Calculated properties

Calculations on tetragonal MgAl₂HfO₆ (space group No. 123) with MACE-MPA-0 (machine-learned potential) yield a V/N of 9.7 Å3/atom.
With PET-OMAD-S (machine-learned potential), we obtain for Hf2NbMoN4 (space group P-6m2) a ΔH_f of -1.35 eV atom⁻¹.
Calculations on C (space group R-3m) (+1.6% biaxial strain in the (0001) plane, other dimensions held) with GFN1-xTB (tight binding) yield a strain energy per atom of 19.55 meV per atom and a direction-averaged in-plane stress σ_ip (positive for tension) of 21.62 GPa.
With PET-OMAD-S (machine-learned potential), we obtain for rhombohedral SrAg₄AsSb (space group No. 160) a ΔH_f of -0.31 eV atom⁻¹.
With SevenNet-0 (machine-learned potential), we obtain for hexagonal Zr₆FeTe₂ (space group No. 189) a V/N of 21.4 Å3/atom.
Calculations on a two-dimensional (2D) nanosheet of Mo₂S₂SeTe with HSE06 (remark: doubtful) yield a valence band maximum below the vacuum level of 5.19 eV.
Calculations on orthorhombic Ga₆NP₅ (space group No. 21) (+2.4% biaxial strain in the (001) plane) with PW91 yield an electron band mass of 0.08 m₀.
With SevenNet-l3i5 (machine-learned potential), we obtain for Ca2TiPbO6 (space group Amm2) a lowest Γ-point phonon frequency excluding acoustic modes (imaginary reported as negative) of -83.55 cm-1.
Calculations on TaWC2 (space group P4/mmm) (+1.5% biaxial strain in the (001) plane) with PET-OMAD-S (machine-learned potential) yield a lowest Γ-point phonon frequency excluding acoustic modes (imaginary reported as negative) of -58.68 cm-1.
With HSE06@PBE, we obtain for BiPO4 (space group Cmcm) (+1.5% biaxial strain in the (010) plane) a computed lowest direct bandgap of 5.541 eV.
Calculations on trigonal ordered GaP₀.₅As₀.₅ (space group No. 156) with PBEsol yield a V/N of 21.8 Å3/atom.
Calculations on Ag2Se (space group Cmcm) (started as Pnma) with HSEsol yield a computed band-gap energy of 1.19 eV. Measurements on Ag2Se (P212121) find a band gap of 0.2 eV (polycrystal).
With LAK, we obtain for monoclinic FeCo₂NiB₂ (space group No. 8) (+2% biaxial strain in the (010) plane) a spin polarisation near the Fermi level of -43.98 % and a largest atomic spin magnetic moment of 2.708 Bohr magnetons.
Calculations on MnBi2Se2Te2 (space group R3m) (+2% biaxial strain in the (0001) plane) with PBE+D3(BJ) yield an out-of-plane strain normal to (0001) of -2.154 %.
With PBE, we obtain for Ti2MoNbRu4 (space group Pmmm) a bulk elastic modulus of 234 GPa.
Calculations on tetragonal AgLi₂N (space group No. 123) with PBEsol yield a theoretical density of 3.608 g cm⁻³, a mean nearest-neighbour distance of 1.978 angstrom, a unit cell dimension a of 3.915 angstrom, a unit-cell parameter c of 4.077 angstrom and a mean Li-site bond distance (CN = 2) of 1.957 angstrom.
Calculations on rhombohedral GaAl₃P₃As (space group No. 160) with B3LYP yield a computed lowest direct bandgap of 3.092 eV.
Calculations on HfNbN2 (space group P-6m2) with PBE yield an electronic density of states near the Fermi level (within about 0.2 eV) of 0.349 states/eV per atom, a mean Fermi velocity ⟨v_F⟩ of 4.533 10⁵ m/s, a Hill shear modulus of 161.8 GPa, a Young's modulus (Voigt–Reuss–Hill average) of 407.4 GPa, a c11 of 524.7 GPa and a c12 of 174.8 GPa.
With MACE-MPA-0 (machine-learned potential), we obtain for PtNi3Al4 (space group P4/mmm) (+2.4% biaxial strain in the (001) plane) a strain energy per atom of 4.164 meV per atom and a direction-averaged in-plane stress σ_ip (positive for tension) of 2.198 GPa.
Calculations on tetragonal CaSc₂ZrO₆ (space group No. 123) with PBEsol (remark: without LO-TO splitting) yield a highest phonon wavenumber at q = 0 (without LO–TO splitting) of 802 cm-1.
Calculations on monoclinic SnWO₅ (space group No. 6) with PBEsol yield a mean W-site bond distance (CN = 6) of 1.911 angstrom.
With PBE, we obtain for rhombohedral Sc₃Y₂GaN₆ (space group No. 146) a ΔH_f of -1.40 eV atom⁻¹.
Calculations on GeSc4Te7 (space group P-3m1) with vdW-DF-cx yield a hole conductivity effective mass (directional harmonic mean) of 0.400 m₀.
Calculations on Ta2Mo2O11 (space group R-3m) (+2.25% uniaxial strain along [11-20]) with HSE06@PBE yield a computed lowest direct bandgap of 4.334 eV.